compound & space group & system & theory & remark & result & experimental value \\
\hline
Y2MnFe3Al4C2 & Fmmm & - & DFT-r2SCAN & - & lattice constant a 7.715 Å; lattice constant b 7.735 Å; lattice constant c 10.98 Å; density 5.394 g/cm³; mean distance to the nearest neighbour 2.222 Å & - \\
Pd4AuSn & C2/m & -1.5% uniaxial strain along [001] & DFT-r2SCAN & - & lattice constant a 8.845 Å; lattice constant b 3.986 Å; lattice constant c 5.725 Å; density 12.81 g/cm³; mean distance to the nearest neighbour 2.796 Å; shortest distance from Au to its first shell of neighbours 2.814 Å & - \\
CsRb3K2As2 & P3m1 & - & DFT-r2SCAN & - & lattice constant a 5.902 Å; lattice constant c 11.05 Å; density 3.075 g/cm³; mean distance to the nearest neighbour 3.527 Å; shortest distance from As to its first shell of neighbours 3.407 Å; longest distance from As to its first shell of neighbours 3.886 Å & - \\
InZnTiHf & P4mm, No. 99 & - & DFT-r2SCAN & - & lattice constant a 2.988 Å; lattice constant c 8.204 Å; density 9.214 g/cm³; mean distance to the nearest neighbour 2.841 Å & - \\
MnCaF$_6$ & R$\bar{3}$, No. 148 & - & DFT-HSE06 & doubtful: two programs disagree under PBEsol & lattice constant a 5.558 Å; lattice constant c 14.05 Å & a = 5.21, c = 14.13 Å (LiSbF6 type) \\
zirconium germanate (ZrGeO$_4$) & Cmmm, No. 65 & under 2 GPa & DFT-HSE06 & - & lattice constant a 6.485 Å; lattice constant b 6.641 Å; lattice constant c 3.053 Å; density 5.755 g/cm³; mean distance to the nearest neighbour 1.927 Å; shortest distance from Ge to its first shell of neighbours 1.869 Å & - \\
Mo$_4$Nb$_3$Ta & Pmmm, No. 47 & uniaxial [010] strain of +1.6% & DFT-r2SCAN & - & lattice constant a 3.209 Å; lattice constant b 4.623 Å; lattice constant c 9.025 Å; density 10.46 g/cm³; mean distance to the nearest neighbour 2.766 Å; shortest distance from Mo to its first shell of neighbours 2.763 Å & - \\
titanium monoselenide (TiSe) & P6$_3$/mmc, No. 194 & - & DFT-PBEsol & - & lattice constant a 3.358 Å; lattice constant c 6.760 Å; density 6.381 g/cm³; mean distance to the nearest neighbour 2.572 Å; shortest distance from Se to its first shell of neighbours 2.572 Å; longest distance from Se to its first shell of neighbours 2.572 Å & a = 3.57 Å (hP4) \\
ZnMg$_6$O$_7$ & R$\bar{3}$m, No. 166 & - & DFT-r2SCAN & - & lattice constant a 2.975 Å; lattice constant c 50.99 Å; density 4.118 g/cm³; mean distance to the nearest neighbour 2.099 Å; shortest distance from O to its first shell of neighbours 2.086 Å; longest distance from O to its first shell of neighbours 2.134 Å & - \\
Hg$_2$MgS$_3$ & Cc, No. 9 & uniaxial [010] strain of +1.2% & DFT-HSE06 & - & lattice constant a 7.096 Å; lattice constant b 12.51 Å; lattice constant c 7.119 Å; density 5.805 g/cm³; mean distance to the nearest neighbour 2.492 Å; shortest distance from Hg to its first shell of neighbours 2.562 Å & - \\
Al$_4$InN$_5$ & R$\bar{3}$m, No. 166 & +0.8% (0001) biaxial strain & DFT-r2SCAN & - & lattice constant a 2.965 Å; lattice constant c 36.34 Å; density 5.271 g/cm³; mean distance to the nearest neighbour 2.074 Å; shortest distance from In to its first shell of neighbours 2.258 Å; longest distance from In to its first shell of neighbours 2.258 Å & - \\
Ti$_6$N & P$\bar{3}$1m, No. 162 & - & DFT-r2SCAN & - & lattice constant a 5.115 Å; lattice constant c 4.752 Å; density 4.646 g/cm³; mean distance to the nearest neighbour 2.075 Å; shortest distance from Ti to its first shell of neighbours 2.075 Å; longest distance from Ti to its first shell of neighbours 2.075 Å & - \\
D019 yttrium trialuminide & P6$_3$/mmc, No. 194 & - & DFT-r2SCAN & - & lattice constant a 6.300 Å; lattice constant c 4.562 Å; density 3.597 g/cm³; mean distance to the nearest neighbour 2.823 Å & a = 6.276, c = 4.582 Å; YAl3 (phase not stated): density = 3.613 g/cm³ (X-ray density) \\
Pt4Cu & I4/mmm & - & DFT-r2SCAN & - & lattice constant a 2.755 Å; lattice constant c 19.18 Å; density 19.25 g/cm³; mean distance to the nearest neighbour 2.686 Å & - \\
ZnMgTe$_2$ & I$\bar{4}$2d, No. 122 & - & DFT-HSE06 & - & lattice constant a 6.324 Å; lattice constant c 12.54 Å; density 4.567 g/cm³; mean distance to the nearest neighbour 2.702 Å; shortest distance from Zn to its first shell of neighbours 2.671 Å; longest distance from Zn to its first shell of neighbours 2.671 Å & - \\
CoCa$_3$C$_4$ & C2/m, No. 12 & - & DFT-r2SCAN & - & lattice constant a 15.19 Å; lattice constant b 3.588 Å; lattice constant c 4.614 Å; density 3.087 g/cm³; mean distance to the nearest neighbour 1.835 Å; β of the conventional cell 103.6 ° & - \\